Task: estimate the DFT-PBEsol result for TiGeSi2O8 (Immm) (+0.8% biaxial strain in the (001) plane).
Answer: εs 22

Q: What does DFT (r2SCAN) give for LaTeO3F (P-1)?
A: The εs is 9.

Task: estimate the HSE12s result for CaCdCu4O6 (Pmm2) (+1.5% biaxial strain in the (100) plane).
Answer: calculated VBM–CBM gap 0.0 eV

Task: estimate the DFT (r2SCAN) result for Ba2Pb2SbSe2Br (I4/mmm) (remark: doubtful: the cell and its end members may not have kept one structure).
Answer: Ba4SbSe2Br–Pb4SbSe2Br mixing energy (I4/mmm endmembers as reference) 15.32 meV atom⁻¹

Q: What does hybrid DFT (HSE06) give for Na3LuBrCl5 (P1)?
A: The bulk modulus is 21 GPa.

Q: What does DFT (r2SCAN) give for SrAl2C2 (P-3m1)?
A: The mean atomic volume is 14 Å³ per atom.

Task: estimate the DD-PBE0 result for CaAl2S4 (R-3m) (+3% shear strain between [1-100] and [0001]).
Answer: calculated VBM–CBM gap 3.3 eV
In the lab, unstrained CaAl2S4 (Fddd) shows a band gap of 4.63 eV (single crystal, 300 K, optical energy gap).

Q: What does MACE-MPA-0 (machine-learned potential) give for BaBi2Al2O7 (R32) (+1.5% biaxial strain in the (0001) plane, other dimensions held)?
A: The strain energy is 3.607 meV atom⁻¹ and the average in-plane stress (tensile positive) is 2.019 GPa.

Task: estimate the DFT (r2SCAN) result for chalcopyrite-type ZnGeP2.
Answer: calculated VBM–CBM gap 1.4 eV
In the lab, it shows a band gap of 2.1 eV (chalcopyrite).

Task: estimate the MS-PBEl result for Sr2TlIO6 (R3).
Answer: E_form -1.5 eV/atom

Q: What does DFT-PBEsol give for Ca4GeAs (P4/mmm) (on the lattice of Ca4SnAs)?
A: The density of states N(E) averaged over approximately EF ± 0.2 eV is 0.487 states/eV per atom, the unscreened plasma energy averaged over polarisation directions is 2.526 eV, the in-plane Drude plasma frequency is 2.450 eV, the Drude plasma frequency for light polarized along c is 2.672 eV, the directionally averaged resistivity–mean free path product is 30.29 10⁻¹⁶ Ω m² and the product of resistivity and electron mean free path in the ab plane is 32.83 10⁻¹⁶ Ω m².

Q: What does optB88-vdW give for AuIn3Sb2Te2 (P-4m2)?
A: The mean atomic volume is 36 Å³ per atom.

Q: What does PET-OMat-S (machine-learned potential) give for AlIn2P3 (P6_322)?
A: The Γ-point frequency of the computational cell's topmost phonon branch is 280.6 cm-1.

Task: estimate the SevenNet-l3i5 (machine-learned potential) result for MgAgF4 (P21/c) (remark: without LO-TO splitting).
Answer: top zone-centre optical mode 446 cm-1

Q: What does hybrid DFT (HSE06) give for AgPN2 (I-42d)?
A: The E_form is -0.1 eV/atom.

Q: What does r2SCAN-L give for TiMo2Si2C5 (P3m1)?
A: The E_form is 0.0 eV/atom.

Q: What does DFT-PBEsol give for YZnIn2 (P4/mmm)?
A: The E_form is -0.4 eV/atom.

Task: estimate the hybrid DFT (HSE06) result for NiAuPb2 (P-3m1).
Answer: mean atomic volume 22 Å³ per atom

Task: estimate the PET-OMAD-S (machine-learned potential) result for Zn4SeTe3 (I-42m).
Answer: E_form -0.5 eV/atom

Task: estimate the MACE-MPA-0 (machine-learned potential) result for LuScAs2O8 (I-4).
Answer: polycrystalline transverse sound velocity 3.157 km/s and Debye characteristic temperature from elastic data 471.2 K

Task: estimate the DFT (r2SCAN) result for Gd5ScTeO12 (P1).
Answer: total magnetic moment per atom 1.8 μ_B/atom

Q: What does SCAN give for SrMgAl4 (P6/mmm) (+2% uniaxial strain along [11-20])?
A: The density of states N(E) averaged over approximately EF ± 0.2 eV is 0.436 states/eV per atom.

Task: estimate the rVV10 result for SnIn4S7 (P-3m1) (on the lattice of SnIn4Se7) (remark: without LO-TO splitting).
Answer: top zone-centre optical mode 235 cm-1

Q: What does MS0 give for La2NiZn (Amm2) (+3% biaxial strain in the (001) plane)?
A: The mean atomic volume is 26 Å³ per atom.